Formula & Symmetry & Method & Volume [Å³/atom] & measured \\
\hline
K$_4$H$_3$F & Pm-3m, no. 221 & r²SCAN & 21.2 & - \\
HgTlPbAs & P3m1, no. 156 & r²SCAN+rVV10 & 31.9 & - \\
Sr$_3$Cu$_3$(PO$_4$)$_4$ & P2$_1$/c, no. 14 & r²SCAN+U & 13.2 & - \\
FrH$_2$I & Pmmn, no. 59 & r²SCAN+rVV10 & 31.6 & - \\
K2BeTe2 & Ibam & r²SCAN+rVV10 & 32.3 & - \\
ScZr2Ru5B2 & P4/mbm & r²SCAN & 13.9 & - \\
NaCa$_2$AcS$_4$ & P2/m, no. 10 & r²SCAN+rVV10 & 24.8 & - \\
CoPa6Cl15 & Im-3m & r²SCAN+U+rVV10 & 29.6 & - \\
Hf6RhIr5 & C2/m & r²SCAN & 17.8 & - \\
C$_{22}$H$_{42}$N$_4$NiO$_6$ & P-1, no. 2 & r²SCAN+rVV10 & 7.6 & - \\
CaRh$_3$Si$_2$ & Imma, no. 74 & r²SCAN & 15.9 & - \\
ZrNi$_2$Zn & Fm-3m, no. 225 & r²SCAN & 13.8 & - \\
Zr4PSe5 & C2/m & r²SCAN & 23.2 & - \\
TbYV$_2$O$_8$ & I-4m2, no. 119 & r²SCAN & 13.4 & - \\
Rb$_3$Ce$_2$BiSe$_6$ & C2/m, no. 12 & r²SCAN+rVV10 & 32.5 & - \\
TiV$_6$Mo$_2$ & C2/m, no. 12 & r²SCAN & 14.2 & - \\
Ba8Te4Se3S & R-3m & r²SCAN+rVV10 & 39.0 & - \\
AuGaSn & Cmc2$_1$, no. 36 & r²SCAN & 21.2 & - \\
Y$_5$IrAu$_2$ & Pbam, no. 55 & r²SCAN & 25.3 & - \\
CdInAlCl$_6$ & P312, no. 149 & r²SCAN+rVV10 & 27.5 & - \\
LaCuAs & P6$_3$/mmc, no. 194 & r²SCAN & 21.5 & - \\
C$_8$H$_{13}$NO$_3$ & P-1, no. 2 & r²SCAN+rVV10 & 8.0 & - \\
Co$_3$Rh$_3$Pt$_2$ & Pmmm, no. 47 & r²SCAN & 13.4 & - \\
Na$_2$SrCeO$_4$ & P2/m, no. 10 & r²SCAN & 15.2 & - \\
Au$_2$TcBr$_6$ & C2/c, no. 15 & r²SCAN+rVV10 & 28.9 & - \\
NbCo$_5$ & Cmmm, no. 65 & r²SCAN & 11.7 & - \\
C$_4$H$_4$B$_2$N$_{20}$ & P-1, no. 2 & r²SCAN+rVV10 & 11.5 & volume = 12.09 Å³/atom (193 K, diffraction) \\
CsK2Ag3P2 & R-3m & r²SCAN+rVV10 & 26.9 & - \\
La$_9$In$_2$Al & P4/mmm, no. 123 & r²SCAN & 32.2 & - \\
YScNi$_2$Si$_4$ & Amm2, no. 38 & r²SCAN & 15.5 & - \\
CaLaRh$_2$In$_4$ & Amm2, no. 38 & r²SCAN & 22.7 & - \\
dititanium carbide (Ti$_2$C) & P-3m1, no. 164 & r²SCAN & 13.3 & - \\